{"compound": "Bi₄Se₄I₃Br", "space_group": "Pm", "method": "rev-vdW-DF2", "conduction-band effective mass [mₑ]": 0.30}
{"compound": "Ga₄Se₃S", "space_group": "P3m1", "method": "PBE+D3(BJ)", "lattice parameter along the a axis [Å]": 3.739, "c [Å]": 15.78}
{"compound": "Zn₃Se₂S", "space_group": "Imm2", "method": "DFT (r2SCAN)", "calculated density [g/cm^3]": 4.943, "average nearest-neighbour interatomic distance [Å]": 2.375, "lattice parameter along the a axis [Å]": 3.941, "unit-cell edge length b [Å]": 11.83, "c [Å]": 5.567, "mean interatomic distance between selenium and its 4 nearest neighbouring atoms [Å]": 2.447}
{"compound": "InGaSSe", "space_group": "P3m1", "system": "Cl substituting for S (next to 3 In), 1 in 8", "method": "revPBE+D3(BJ)", "remark": "doubtful: it includes the strain energy of another functional's geometry", "substitutional energy [eV]": 0.7}
{"compound": "Hf2TiC3", "space_group": "Immm", "system": "N substituting for C (site 1 of 2), 16.7% N", "method": "LAK", "average DOS within approximately ±0.4 eV of the Fermi level [states/eV per atom]": 0.148}
{"compound": "NaNO₂(010) slab", "space_group": "Imm2", "system": "5.4 Å film", "method": "PBEsol+D3(BJ)", "EA [eV]": 3.8}
{"compound": "Heusler LiAg2Sn", "space_group": "Fm-3m", "method": "DFT (PBEsol)", "average volume per atom [Å³/atom]": 18, "lab value": "volume 17.90 Å³/atom (293 K, diffraction)"}
{"compound": "SnSi₇C₈", "space_group": "Pm", "system": "neutral C on the Si site (site 5 of 7), 32-atom cell, from the pure elements", "method": "DFT (r2SCAN)", "defect formation energy [eV]": 4.6}
{"compound": "Mo₄SeTe₇", "space_group": "Pm", "system": "neutral Te vacancy (site 7 of 7), 24-atom cell", "method": "DFT (PBEsol)", "calculated electronic gap between occupied and empty levels [eV]": 0.000}
{"compound": "MgZnO₂", "space_group": "P4/mmm", "method": "rigid-ion Morse (force field)", "average volume per atom [Å³/atom]": 9}
{"compound": "alpha′-Ag₃In", "space_group": "Pm3̄m", "system": "Mg substituting for Ag, 1 in 24", "method": "DFT (r2SCAN)", "remark": "doubtful", "substitutional energy [eV]": -0.4}
{"compound": "ZrSiN₂O", "space_group": "Cc", "method": "DFT (PBEsol)", "static k value": 9}
{"compound": "B2 CoFe", "space_group": "Pm-3m", "system": "(110) surface, 9.9 Å film", "method": "DFT (PBEsol)", "average DOS within approximately ±0.2 eV of the Fermi level [states/eV per atom]": 0.657, "spin polarisation near the Fermi level [%]": -48.56, "maximum spin magnetic moment on a single atom [μ_B]": 2.832}
{"compound": "RuCoSi", "space_group": "P6̄2m", "system": "Ni substituting for Ru, 16.7% Ni", "method": "LAK", "average DOS within approximately ±0.4 eV of the Fermi level [states/eV per atom]": 0.592, "spin polarisation near the Fermi level [%]": -37.25, "M_tot per cell [μ_B]": 12.79, "maximum spin magnetic moment on a single atom [μ_B]": 1.785}
{"compound": "GaBP2", "space_group": "R3m", "system": "neutral B vacancy, under +1.6% of biaxial strain in the (0001) plane ({111} on the underlying cubic axes), 28-atom cell, from the pure elements", "method": "MACE-MPA-0 (machine-learned potential)", "defect formation energy [eV]": 0.7}
{"compound": "Zn₂CdS₃(100) slab", "space_group": "Cmc2₁", "system": "11.9 Å film", "method": "DFT (r2SCAN)", "ionization potential [eV]": 6.5}
{"compound": "In₂PAs", "space_group": "P4̄m2", "system": "neutral In vacancy, 32-atom cell", "method": "DFT (PBEsol)", "remark": "doubtful", "M_tot per cell [μ_B]": 0.161, "maximum spin magnetic moment on a single atom [μ_B]": 0.007}
{"compound": "β-PtI₂", "method": "RPBE", "calculated energy band gap [eV]": 1.0}
{"compound": "HfZrO₄", "space_group": "Pmmn", "method": "PBE0@PBE", "calculated energy band gap [eV]": 6.9}
{"compound": "AuCuSn₂", "space_group": "Pnnm", "method": "DFT (PBEsol)", "remark": "without LO-TO splitting", "maximum zone-center phonon frequency (no LO-TO splitting) [cm⁻¹]": 216}
{"compound": "KLi3PbO4", "space_group": "P-1", "method": "DFT (r2SCAN)", "static k value": 10}
{"compound": "Li3SbTe4", "space_group": "P-43m", "system": "As substituting for Te, 1 in 16", "method": "DFT (r2SCAN)", "M_tot per cell [μ_B]": 1, "maximum spin magnetic moment on a single atom [μ_B]": 0.322}
{"compound": "SnSiGe₂", "space_group": "P3m1", "system": "As substituting for Ge (next to 1 Ge and 3 Sn), under +2% of biaxial strain in the (0001) plane, 5.56% As", "method": "DFT (LDA)", "average DOS within approximately ±0.4 eV of the Fermi level [states/eV per atom]": 0.152}
{"compound": "CoPdTe₄", "space_group": "P2/m", "system": "neutral Pd vacancy, 24-atom cell", "method": "DFT (PBEsol)", "average DOS within approximately ±0.4 eV of the Fermi level [states/eV per atom]": 0.533}